Simulation summary

InBi [P63mc, No. 186] was studied in DFT-PBE, where its mass density equals 6.695 g cm⁻³, its ⟨dNN⟩ equals 2.962 Å, its a equals 4.838 Å, its c equals 7.925 Å and its average of the 4 shortest interatomic distances from the Bi site equals 2.966 Å.
NiPd5Ge2Si [Pm] was studied in DFT-PBEsol (remark: doubtful: it includes the strain energy of another functional's geometry), where its E_f equals -0.54 eV atom⁻¹.
Within optB88-vdW, SnSi7C4Ge4 [P3m1, No. 156] (under 20 GPa pressure) (remark: doubtful: the cells may differ in a second way, such as a distortion that only some of them made, so their differences needn't come from the stated change) is found to have an electronic density of states near the Fermi level (within about 0.4 eV) of 0.269 states/eV per atom.
Within DFT-PBEsol, CaCdZn2O4 [Amm2, No. 38] (-1.5% isotropic strain within the (010) plane) is found to have a hole effective mass (harmonic mean over directions) of 0.613 m₀, an energy relative to the unstrained structure of 3.827 meV per atom and a mean in-plane stress σ∥ (positive = tensile) of -2.512 GPa.
Within DFT-HSE06, a 2D slab of TiSe2 (remark: doubtful: this k-mesh is coarse for a metal) is found to have a work function φ of 5.12 eV.
Within DFT-PBEsol, SnSiO4 [P21] is found to have a shortest Si–neighbor distance in the first coordination shell of 1.624 Å and a maximum first-shell bond length around silicon of 1.644 Å.
Within DFT-PBE, RuCoNi3Al5 [Amm2] (-3% uniaxial strain along [010]) is found to have an electronic density of states near the Fermi level (within about 0.2 eV) of 0.456 states/eV per atom, a spin polarisation of the electronic states near the Fermi level of -0.22 %, a largest atomic spin magnetic moment of 0.675 μB, an energy relative to the unstrained structure of 8.424 meV per atom and a uniaxial stress σ (positive in tension) of -6.896 GPa.
Ba2Hf2Se3Te3 [P-6m2] was studied in MACE-MPA-0 (machine-learned potential), where its E_f equals -1.36 eV atom⁻¹.
InLiZnS2 [I-4m2, No. 119] was studied in DFT-PBEsol, where its me* equals 0.29 m₀.
B2 TiCo was studied in SCAN (remark: doubtful), where its theoretical energy gap equals 0.00 eV. When TiCo (Pm-3m) is measured, the band gap is 0 eV (a metal, no gap).
NiAs-type ScTe [P63/mmc, No. 194] (+3% biaxial (0001) strain at constant perpendicular cell length) was studied in DFT-PBE, where its electronic density of states near the Fermi level (within about 0.2 eV) equals 0.854 states/eV per atom, its energy relative to the unstrained structure equals 17.70 meV per atom and its mean in-plane stress σ∥ (positive = tensile) equals 3.345 GPa.
AlIn3P4 [P-43m, No. 215] (+2% [110] uniaxial strain) was studied in DFT-r2SCAN, where its hole effective mass (harmonic mean over directions) equals 0.263 m₀, its energy relative to the unstrained structure equals 3.000 meV per atom and its uniaxial stress σ (positive in tension) equals 1.959 GPa.
body-centered cubic Nb (under 12 GPa pressure) was studied in PW91, where its theoretical energy gap equals 0.00 eV. When Nb (Im-3m) at ambient pressure is measured, the band gap is 0 eV (a metal, no gap).
Within PET-OMat-S (machine-learned potential), InGaAsSb [R3m, No. 160] (+2% biaxial (0001) strain at constant perpendicular cell length) is found to have an energy relative to the unstrained structure of 7.257 meV per atom and a mean in-plane stress σ∥ (positive = tensile) of 1.842 GPa.
cubic SrSnO3 [Pm-3m] was studied in DFT-PBEsol, where its atomic volume equals 13.4 Å^3/atom. Experimentally, SrSnO3 (Pnma) has a volume of 13.07 Å³/atom (diffraction).
Within DFT-r2SCAN, Hf2TiO6 [P-3m1] (on the lattice of Hf2ZrO6) is found to have a theoretical direct band gap of 2.272 eV.